Computed values

| Formula | Symmetry | System | Method | Remark | Result | expt. |
|---|---|---|---|---|---|---|
| monoclinic Al3C3Hf4Nb2 | C2/c, no. 15 | neutral carbon on the aluminum site (site 1 of 2), 24-atom cell, from the pure elements | GGA-PBEsol | - | formation enthalpy 3.35 eV | - |
| rhombohedral SSb2Se2 | R3m, no. 160 | sheet, 3 layers | LDA | doubtful: the gap is so narrow that the bands may be crossed or inverted | calculated Eg 0.04 eV | SSb2Se2 (alloy, Pnma): band gap = 1.25 eV (nanostructure, optical absorption) |
| orthorhombic Co2RhW | Amm2, no. 38 | neutral cobalt vacancy (site 3 of 3), 32-atom cell | GGA-PBEsol | - | average outward breathing displacement of the defect's nearest neighbours -0.011 angstrom; maximum host-atom displacement 0.072 angstrom | - |
| orthorhombic N2TaZr3 | Cmcm, no. 63 | (100)-oriented surface, 11.4 Å film | r²SCAN | - | E_vac − EF 3.32 eV | - |
| K3ReH6 | Fm-3m | Rb substituting for K (6-fold site), 1 in 12 | MS-PBEl | doubtful: the cells may differ in a second way, such as a distortion that only some of them made, so their differences needn't come from the stated change | substitution energy E_sub 0.18 eV | - |
| triclinic As2OS2 | P1, no. 1 | sheet, 1 layer | LDA | - | E_vac − E_CBM 3.77 eV | - |
| trigonal Cd5Se6Zn | P3m1, no. 156 | neutral zinc on the selenium site (site 5 of 6), 36-atom cell, from the pure elements | PET-OMat-S (machine-learned potential) | - | formation enthalpy 3.41 eV | - |
| Cu2ZnSiS4 | Pmn21 | Sb substituting for Cu, 1 in 8 | SG4 | - | calculated widest band gap in the vicinity of the Fermi level 0.714 eV; calculated gap between the highest occupied and lowest unoccupied levels 0.714 eV | undoped Cu2ZnSiS4 (orthorhombic, wurtzite-derived, Pmn21): band gap = 2.94 eV |
| CaAu2Zn5 | Immm | (100) surface, 9.5 Å film | vdW-DF-C09 | - | E_vac − EF 3.40 eV | - |
| rhombohedral Pb8SSe3Te4 | R-3m, no. 166 | neutral hydrogen at an interstitial site, 32-atom cell | r²SCAN | - | maximum host-atom displacement 0.407 angstrom | - |
| monoclinic AgCr2S4 | C2/m, no. 12 | (001)-oriented surface, 10.5 Å film | GGA-PBEsol | - | surface energy 0.86 J/m2 | - |
| trigonal Br6CdMn2 | P-31m, no. 162 | sheet, 1 layer | HSE06 | - | net spin moment 1.11 Bohr magnetons per atom | - |
| monoclinic RuSe2 | C2/m, no. 12 | - | LDA | - | density of states within about 0.4 eV of the Fermi energy 0.417 states/eV per atom | - |
| wolframite InNbO4 | - | thallium substituting for indium, 1 in 4 | HSE06 | - | calculated widest band gap in the vicinity of the Fermi level 4.137 eV; calculated gap between the highest occupied and lowest unoccupied levels 4.137 eV | - |
| NiAgZn4 | - | (100) film, about 13 Å thick ({001} on the underlying tetragonal axes), with Cd for the outermost Zn | GGA-PBEsol | - | mean distance to the closest neighbouring atom 2.564 angstrom; thickness t measured between outermost atomic centres 12.06 angstrom; distance from a substituted site to the nearest host atom in the film 2.697 angstrom | - |
| monoclinic Cd5S2Se3 | C2, no. 5 | (100)-oriented surface, 4.7 Å film | HSE06 | - | mean distance to the closest neighbouring atom 2.468 angstrom; slab thickness between the outermost nuclei 3.706 angstrom; min. internuclear distance 2.376 angstrom | - |
| VGa3 | I4/mmm | (100) surface, 7.4 Å film | WC | - | E_vac − EF 4.54 eV | - |
| tetragonal CoGaSc2 | P4/mmm, no. 123 | neutral gallium vacancy, 32-atom cell | r2SCAN+rVV10 | - | density of states within about 0.4 eV of the Fermi energy 0.459 states/eV per atom; near-EF spin polarization 18.33 %; total spin moment per cell 5.829 μ_B; largest on-site spin moment 1.523 μ_B | - |
| rhombohedral CGaHf2 | R-3m, no. 166 | (11-20)-oriented surface, 9.8 Å film | r2SCAN+SOC | - | density of states within about 0.2 eV of the Fermi energy 0.524 states/eV per atom | - |
| Mg2RuIn | P63/mmc | Cd substituting for In, 1 in 8 | HSE06 | - | substitution energy E_sub 0.68 eV | - |
| trigonal AuCuNi2Sn4 | P-3m1, no. 164 | (10-10)-oriented surface, 3.5 Å film | AM05 | doubtful: it includes the strain energy of another functional's geometry | surface energy 1.08 J/m2 | - |
| tetragonal C4NbTa2Ti | P4/mmm, no. 123 | (110)-oriented surface, 6.6 Å film | HSE06 | doubtful: it includes the strain energy of another functional's geometry | surface energy 1.64 J/m2 | - |
| monoclinic Ga4InP2Sb3 | Cm, no. 8 | sulfur substituting for antimony (next to 2 Ga and 2 In), 1 in 9 | r²SCAN | - | density of states within about 0.4 eV of the Fermi energy 0.158 states/eV per atom | - |
| hexagonal SeTeY2 | P6_3/mmc, no. 194 | (11-20)-oriented surface, 10.2 Å film | GGA-PBEsol | - | E_vac − EF 2.96 eV | - |
| tetragonal AgBa4In | P4/mmm, no. 123 | (101)-oriented surface, 15.9 Å film | rev-vdW-DF2 | - | E_vac − EF 2.32 eV | - |
| monoclinic Mo4Si3W2 | C2, no. 5 | - | AM05 | - | volume 17.2 Å^3/atom | - |
| TaNbMoMn | F-43m | - | r²SCAN | - | density of states within about 0.4 eV of the Fermi energy 0.686 states/eV per atom | - |
| cubic F6PdRb2 | Fm-3m, no. 225 | (111)-oriented surface, 14.8 Å film | sX-LDA | - | calculated Eg 5.25 eV | - |
| Rh2O3(II)-type Fe2O3 | - | silicon substituting for oxygen (site 1 of 2), 1 in 24 | r2SCAN+rVV10 | - | total spin moment per cell 70 μ_B; largest on-site spin moment 3.935 μ_B | - |
| Heusler Cu2ErIn | - | (110)-oriented surface, 6.9 Å film | GGA-PBEsol | - | net spin moment 0.62 Bohr magnetons per atom | - |
| tetragonal Ir9PtW2 | P4/mmm, no. 123 | neutral iridium on the platinum site, 48-atom cell | r²SCAN | - | average outward breathing displacement of the defect's nearest neighbours -0.021 angstrom; maximum host-atom displacement 0.027 angstrom | - |
| rhombohedral GaLaO3 | - | yttrium substituting for lanthanum, 1 in 6 | r²SCAN | - | substitution energy E_sub 0.28 eV | - |